First-principles data

Compound  Symmetry  System  Method  Calculated energy band gap [eV]  experimental value
C<sub>6</sub>Mo<sub>3</sub>Si<sub>2</sub>Ti  No. 156  +0.75% uniaxial strain along [0001]  GGA-PBEsol  0.00  -
GaAlN2  R-3m  +0.8% uniaxial strain along [11-20]  GGA-PBEsol  2.18  -
ScAlO3  Pmc21  -  DFT-LDA  3.66  -
Al<sub>4</sub>GaN<sub>5</sub>  No. 87  +1.5% uniaxial strain along [001], other dimensions held  HSE06 hybrid DFT  4.61  -
InAlB2N4  Pm  -1.5% uniaxial strain along [001]  HSE06 hybrid DFT  3.63  -
SSeTlY  No. 187  -  B1WC  2.02  -
CoHf<sub>2</sub>V<sub>3</sub>  No. 166  -2% uniaxial strain along [11-20]  HSE06 hybrid DFT  0.00  -
F<sub>6</sub>InNi  No. 148  -1.5% uniaxial strain along [0001]  N12  0.00  -
MgSe<sub>2</sub>  No. 166  -  MN15-L  1.03  -
AsGa<sub>2</sub>In<sub>2</sub>P<sub>3</sub>  No. 160  -  HSE06 hybrid DFT  0.74  -
ClSbSe  No. 186  -  HSE06+D3(BJ)  1.36  -
CaVNiAs2  I-4m2  on the lattice of SrVNiAs2  HSE06 hybrid DFT  0.00  -
AuBa<sub>2</sub>P  No. 160  -  TASK  1.65  -
Ag<sub>2</sub>Se<sub>2</sub>Sr  No. 164  -  HSE06 hybrid DFT  1.45  -
α-N<sub>4</sub>Si<sub>3</sub>  -  +2.25% shear strain between [0001] and [11-20]  CAM-B3LYP  9.46  unstrained N4Si3 (P31c): optical gap = 5.6 eV (powder, diffuse reflectance edge)
La3CoSb  Pm-3m  -  r2SCAN-L  0.00  -
Al<sub>2</sub>As<sub>4</sub>In<sub>3</sub>N  No. 8  -  GGA-PBEsol  0.00  -
Ga2SeTe2  Imm2  +2% biaxial strain in the (001) plane  LC-ωPBE  6.39  unstrained Ga2SeTe2 (defect zincblende, vacancies without long-range order, F-43m): band gap = 1.27 eV (optical transmission and reflectance)
Hf<sub>3</sub>N<sub>2</sub>Zr  No. 38  on the lattice of ZrTi3N2  HSE06 hybrid DFT  0.00  -
F  No. 12  at 3 GPa  HSE06+D3  5.72  -
SnCl4  C2/c  at 3 GPa  HSE06+D3(BJ)  4.44  -
zinc blende GeSi  -  +1.5% biaxial strain in the (111) plane  GFN1-xTB (tight binding)  0.29  Si0.5Ge0.5 (alloy, amorphous): optical gap = 1.45 eV (film, hydrogenated a-Si,Ge:H, about 50 at.% Ge, glow discharge, Tauc plot)
In<sub>3</sub>Sc<sub>2</sub>Sr  No. 123  -  HSE06 hybrid DFT  0.00  -
Sc2TiNbGe2  P-4m2  -  HSE06 hybrid DFT  0.00  -